Computed values

At the DFT-PBEsol level, SrCdZnAs₂ (P3m1) shows a lattice parameter a of 4.320 Å and a c of 7.270 Å.

According to DFT-PBEsol, Fe₂AlO₄ spinel (Fd3̄m) has a lattice parameter a of 8.259 Å, a mass density of 4.780 g/cm^3, a mean NN distance of 1.868 Å and an average distance from Al to its 4 nearest neighbors of 1.790 Å. When it is measured, a = 8.31 Å (powder XRD).

At the DFT-r2SCAN level, tin replacing bismuth in BaMg₂Bi₂ (P3̄m1) (25% Sn doping) shows a lattice parameter a of 4.833 Å, a c of 8.412 Å, a mean dopant–neighbour distance over the 4 closest atoms of 2.953 Å and a ΔV/V (per-atom volumes) of -0.420 %.

According to DFT-PBE, silicon replacing phosphorus in NbPO₅ (P4/nmm) (1 out of 4) has a lattice parameter a of 6.528 Å, a c of 4.155 Å, a mean dopant–neighbour distance over the 4 closest atoms of 1.628 Å and a ΔV/V (per-atom volumes) of 0.569 %.

At the DFT-PBEsol level, germanium replacing antimony in In₂AlAs₂Sb (P3m1) (1 out of 4) shows a lattice parameter a of 4.256 Å, a c of 10.63 Å, a mean dopant–neighbour distance over the 4 closest atoms of 2.594 Å and a ΔV/V (per-atom volumes) of -2.095 %.

According to DFT-PBE, CoNiAs2 (P-3m1) has a lattice parameter a of 3.608 Å, a c of 5.019 Å, a mass density of 7.852 g/cm^3, a mean NN distance of 2.419 Å and a closest atom–atom distance of 2.407 Å.

According to DFT-PBEsol, AgCuAl₂ (Pmmm) has a lattice parameter a of 2.786 Å, a b lattice parameter of 3.011 Å and a c of 6.962 Å.

According to DFT (LDA), N substituting for O (site 4 of 4) in Ru3IrO8 (P2/m) (3.12% N) has a lattice parameter a of 4.441 Å, a b lattice parameter of 3.076 Å, a c of 8.884 Å, a mean dopant–neighbour distance over the 3 closest atoms of 1.886 Å and a ΔV/V (per-atom volumes) of 0.140 %.

At the DFT-PBEsol level, Sn substituting for In in ScInO3 (P63/mmc) (1 in 6) shows a lattice parameter a of 3.430 Å, a c of 12.56 Å, a mean dopant–neighbour distance over the 6 closest atoms of 2.177 Å and a ΔV/V (per-atom volumes) of 0.967 %.

At the DFT-PBE level, In substituting for Zn in Na2ZnGeO4 (C2/m) (1 in 4) shows a lattice parameter a of 11.02 Å, a b lattice parameter of 3.082 Å, a c of 5.405 Å, a mean dopant–neighbour distance over the 6 closest atoms of 2.197 Å and a ΔV/V (per-atom volumes) of 4.528 %.

According to DFT-PBEsol, rhombohedral B4C (R-3m) has a lattice parameter a of 5.619 Å and a c of 12.07 Å. When it is measured, a = 5.6, c = 12.12 Å (rhombohedral boron carbide, hexagonal axes, X-ray diffraction).

According to DFT-PBEsol, AuCuSn2 (Imm2) has a lattice parameter a of 4.272 Å, a b lattice parameter of 10.49 Å, a c of 7.299 Å, a mass density of 10.11 g/cm^3, a mean NN distance of 2.641 Å and a closest atom–atom distance of 2.473 Å.